Computed values

Formula	Symmetry	Case	Functional	Remark	Cell volume per atom [Å3/atom]	experiment
rhombohedral ZrGe<sub>3</sub>Si<sub>2</sub>N<sub>8</sub>	#166	-	MS0	-	10.1	-
tetragonal W<sub>4</sub>Ru	#87	-	r²SCAN+SOC	-	15.5	-
monoclinic silicon arsenide	-	-	rVV10	-	23.3	-
orthorhombic GaAl<sub>2</sub>Sb<sub>3</sub>	#21	-	r2SCAN	-	29.3	-
Zn2OS	I-42d	-	PBEsol	-	15.0	-
hexagonal Mn<sub>6</sub>ZnGaSn<sub>4</sub>	#191	-	r2SCAN	doubtful	19.4	-
hexagonal CsY<sub>2</sub>TlTe<sub>4</sub>	#187	-	SCAN	-	37.1	-
orthorhombic Mg<sub>2</sub>ZrGeN<sub>4</sub>	#31	-	PBEsol	-	12.8	-
2H delafossite copper gallium oxide	-	-	PBEsol	-	10.9	CuGaO2 (R-3m): volume 11.32 Å³/atom (diffraction)
Rb2K3AgO2Te	Pmm2	-	HSE06	-	32.1	-
orthorhombic TiMo<sub>2</sub>	#67	-	PET-OMat-S (machine-learned potential)	-	16.1	-
Ba4CuZn	P4/mmm	-	r2SCAN	-	42.1	-
CsRbCa2Sb2	P4mm	-	PET-OMat-S (machine-learned potential)	-	43.0	-
orthorhombic ordered Cd<sub>0.4</sub>Zn<sub>0.6</sub>Se<sub>0.8</sub>Te<sub>0.2</sub>	#44	-	PBEsol	-	25.6	-
cubic inverse perovskite Ca<sub>3</sub>GeO	-	+1.5% strain applied along the [001] axis	SCAN0	-	21.0	unstrained Ca3GeO (Pm-3m): volume 21.14 Å³/atom (diffraction)
rhombohedral Ba<sub>4</sub>MgSe<sub>5</sub>	#166	-	PBEsol	-	31.8	-
cubic Ti<sub>6</sub>PdAg	#200	-	PBEsol	-	15.9	-
orthorhombic ZrTiHfN<sub>3</sub>	#44	-	HSE06	-	11.0	-
In3GaSb4	P-4m2	-	PET-OMAD-S (machine-learned potential)	-	33.0	-
rhombohedral ordered Ga<sub>0.8</sub>Al<sub>0.2</sub>As<sub>0.6</sub>Sb<sub>0.4</sub>	#160	under biaxial strain of +1.2% in the (10-10) plane	PET-OMAD-S+D3(BJ) (machine-learned potential)	-	24.5	-
monoclinic ordered Cs<sub>0.5</sub>K<sub>0.5</sub>CdAs<sub>0.25</sub>P<sub>0.75</sub>	#8	-	r2SCAN	-	30.8	-
cubic aluminum vanadate	#216	-	SCAN	-	21.0	-
orthorhombic ordered Sr<sub>3</sub>Si<sub>0.5</sub>Ge<sub>0.5</sub>O	#44	at 0.5 GPa	r2SCAN	-	25.4	-
MnP-type vanadium monosulfide	-	-	MS-PBEl	-	13.5	volume 14.11 Å³/atom (diffraction)
alpha-PbO2-type titanium dioxide	-	under biaxial strain of -1% in the (001) plane	PBEsol	-	10.0	unstrained TiO2 (P42/mnm): volume 10.38 Å³/atom (diffraction)
rhombohedral HgPb<sub>3</sub>Se<sub>3</sub>Te	#160	-	GFN1-xTB (tight binding)	-	29.3	-
hexagonal vanadium monoselenide	#187	-	PBEsol+SOC	-	15.0	VSe (P63/mmc): volume 16.59 Å³/atom (diffraction)
SrAgZn2Si2	P-3m1	-	optB86b-vdW	-	19.3	-
Ti2W	I4/mmm	-	PBEsol	-	16.1	-
monoclinic ordered InP<sub>0.4</sub>As<sub>0.4</sub>Sb<sub>0.2</sub>	#8	-0.8% strain applied along the [100] axis	GFN1-xTB (tight binding)	-	28.3	-
trigonal Mg<sub>2</sub>LaAs<sub>2</sub>	#164	-	HSE06	-	24.0	-
Lu2Pd2Ge	Immm	-	MACE-MPA-0 (machine-learned potential)	-	19.8	-